Simulation summary

[r2SCANh] Ga16Zn8Ge7N32Te (space group I-42m), without spin polarization: formation energy from the elements = -0.41 eV atom⁻¹
[r2SCAN+U+rVV10] Cs6Mn3Cl14 (space group P3): formation energy from the elements = -1.85 eV atom⁻¹
[HSEsol] Ti12ZrHf3Ba16O48 (space group I4mm): formation energy from the elements = -3.39 eV atom⁻¹
[DFT-r2SCAN] xenotime terbium orthophosphate: formation energy from the elements = -3.31 eV atom⁻¹ [measured: formation enthalpy = -1969 kJ/mol (powder, 298.15 K, oxide-melt solution calorimetry)]
[r2SCAN+rVV10] Al8Cu4Ba (space group I4/mmm): formation energy from the elements = -0.21 eV atom⁻¹
[DFT-HSE06] Mo3Dy2O12 (space group P-42_1m): formation energy from the elements = -2.57 eV atom⁻¹
[DFT-r2SCAN] TaTlO4 (space group P2/c): formation energy from the elements = -2.16 eV atom⁻¹
[DFT-r2SCAN] AlLaLi (space group Pnma): formation energy from the elements = -0.21 eV atom⁻¹
[DFT-r2SCAN] Cd4PdSr (space group Cmcm): formation energy from the elements = -0.35 eV atom⁻¹
[r2SCAN+rVV10] InNd2Te (space group Cmcm): formation energy from the elements = -1.20 eV atom⁻¹
[DFT-r2SCAN] SnBeCu2Te4 (space group I-42m): formation energy from the elements = -0.24 eV atom⁻¹
[r2SCAN+rVV10] AuLa3N (space group Pnma): formation energy from the elements = -1.04 eV atom⁻¹
[DFT-r2SCAN] Zr2P3S (space group P4mm): formation energy from the elements = -1.24 eV atom⁻¹
[r2SCAN+rVV10] Ba2Cu2ThTe5 (space group C2/m): formation energy from the elements = -1.32 eV atom⁻¹
[DFT-PBEsol] copper chromate (space group Cmcm): formation energy from the elements = -1.35 eV atom⁻¹
[r2SCAN+rVV10] cubic boron monoarsenide: formation energy from the elements = -0.12 eV atom⁻¹